When MoGeSi (P4/nmm, #129) is calculated with PET-OMat-S (machine-learned potential) (remark: without LO-TO splitting), the top zone-centre optical mode is 377 cm-1.
We ran DFT (r2SCAN) on TiTaCN (P3m1, #156) (remark: without LO-TO splitting) and found that its top zone-centre optical mode is 740 cm-1.
When ordered Cd0.5Zn0.5S0.5Se0.5 (R3m, #160) is calculated with DFT-PBEsol (remark: without LO-TO splitting), the top zone-centre optical mode is 277 cm-1.
When Sr2Sn (Pnma, #62) is calculated with PET-OMAD-S (machine-learned potential) (remark: without LO-TO splitting), the top zone-centre optical mode is 139 cm-1.
When Na2Zn (I4/mcm, #140) is calculated with SevenNet-0 (machine-learned potential) (remark: without LO-TO splitting), the top zone-centre optical mode is 172 cm-1.
We ran DFT-PBEsol on PbTa2O6 (P-31m) (remark: without LO-TO splitting) and found that its top zone-centre optical mode is 751 cm-1.
We ran PET-MAD-S 1.6 (machine-learned potential) on TiNbB (P3m1, #156) (remark: without LO-TO splitting) and found that its top zone-centre optical mode is 583 cm-1.
Measurements on unstrained SrS (NaCl type, Fm-3m) find a zone-centre TO phonon of 194 cm⁻¹. We ran DFT-PBE on strontium monosulfide (SrS) (Fm-3m, #225) (fixed CaS cell) (remark: without LO-TO splitting) and found that its top zone-centre optical mode is 245 cm-1.
We ran SevenNet-0 (machine-learned potential) on anti-NiAs-type niobium(III) nitride (biaxial ε∥ = -1%, (0001) plane) (remark: without LO-TO splitting) and found that its top zone-centre optical mode is 522 cm-1.
When ordered Ta0.5Nb0.5N (P-6m2, #187) is calculated with DFT (r2SCAN) (remark: without LO-TO splitting), the top zone-centre optical mode is 622 cm-1.
We ran DFT-PBEsol on rubidium dichloroiodate (RbICl2) (R-3m, #166) (remark: without LO-TO splitting) and found that its top zone-centre optical mode is 263 cm-1.
We ran DFT-PBEsol on Cu3Au-type NbIr3 (remark: without LO-TO splitting) and found that its top zone-centre optical mode is 174 cm-1.
When fluorite-type AuGa2 is calculated with DFT-PBEsol (remark: without LO-TO splitting), the top zone-centre optical mode is 150 cm-1.
We ran DFT-PBEsol on CsCl-type RuSi (Pm-3m) (remark: without LO-TO splitting) and found that its top zone-centre optical mode is 237 cm-1.
We ran vdW-DF2 on calcium nitride chloride (Ca2NCl) (R-3m, #166) (fixed Sr2NCl cell) (remark: without LO-TO splitting) and found that its top zone-centre optical mode is 349 cm-1.
In experiments on FeS2 (Pnnm), the highest zone-centre phonon is 455 cm⁻¹ (Raman scattering). When orthorhombic ferrous disulfide is calculated with DFT-PBEsol (remark: without LO-TO splitting), the top zone-centre optical mode is 482 cm-1.
When GaAl3As4 (I-42m) is calculated with DFT-PBEsol (remark: without LO-TO splitting), the top zone-centre optical mode is 371 cm-1.
When Ag3Sn (Pm-3m, #221) is calculated with DFT-PBEsol (remark: without LO-TO splitting), the top zone-centre optical mode is 150 cm-1.
When Cu3Au-type AuAg3 is calculated with PET-OMAD-S (machine-learned potential) (remark: without LO-TO splitting), the top zone-centre optical mode is 169 cm-1.
When tetragonal CsAuBr3 perovskite is calculated with DFT-PBEsol (remark: without LO-TO splitting), the top zone-centre optical mode is 236 cm-1.
When gamma''-NbNi3 is calculated with PET-OMAD-S (machine-learned potential) (remark: without LO-TO splitting), the top zone-centre optical mode is 240 cm-1.
When InAl3As4 (R3m) is calculated with DFT-PBEsol (remark: without LO-TO splitting), the top zone-centre optical mode is 372 cm-1.
When rock-salt YSb (Fm-3m) is calculated with DFT-PBEsol (remark: without LO-TO splitting), the top zone-centre optical mode is 169 cm-1.
As measured, SiO2 (P42/mnm) at ambient pressure has a highest zone-centre phonon of 966.2 cm⁻¹ (Raman). We ran PET-OMAD-S (machine-learned potential) on rutile-type silicon(IV) oxide (under an applied pressure of 16 GPa) (remark: without LO-TO splitting) and found that its top zone-centre optical mode is 976 cm-1.
When cubic BaCl2 (Fm-3m) is calculated with DFT-PBEsol (remark: without LO-TO splitting), the top zone-centre optical mode is 163 cm-1.
When LaCo2B2 (I4/mmm, #139) (uniaxially strained by +3% along [001]) is calculated with CHGNet 0.3.0 (machine-learned potential) (remark: without LO-TO splitting), the top zone-centre optical mode is 545 cm-1.
In the lab, CuBr (F-43m) shows a highest zone-centre phonon of 138 cm⁻¹ (single crystal, 80 K, Raman). We ran DFT-PBEsol on γ-copper monobromide (remark: without LO-TO splitting) and found that its top zone-centre optical mode is 148 cm-1.
We ran DFT-PBEsol on fluorite-type cobalt disilicide (uniaxially strained by -0.75% along [001]) (remark: without LO-TO splitting) and found that its top zone-centre optical mode is 349 cm-1.
We ran DFT-PBEsol on CaGa2 (R-3m, #166) (remark: without LO-TO splitting) and found that its top zone-centre optical mode is 194 cm-1.
When rock-salt TiC (Fm-3m) (+2.25% shear strain between [110] and [001]) is calculated with MACE-MPA-0 (machine-learned potential) (remark: without LO-TO splitting), the top zone-centre optical mode is 461 cm-1.
We ran DFT-PBEsol on AgCuAl2 (Pmm2, #25) (remark: without LO-TO splitting) and found that its top zone-centre optical mode is 332 cm-1.
When inverse perovskite Sr3NSb (under an applied pressure of 2 GPa) is calculated with DFT-PBEsol (remark: without LO-TO splitting), the top zone-centre optical mode is 251 cm-1.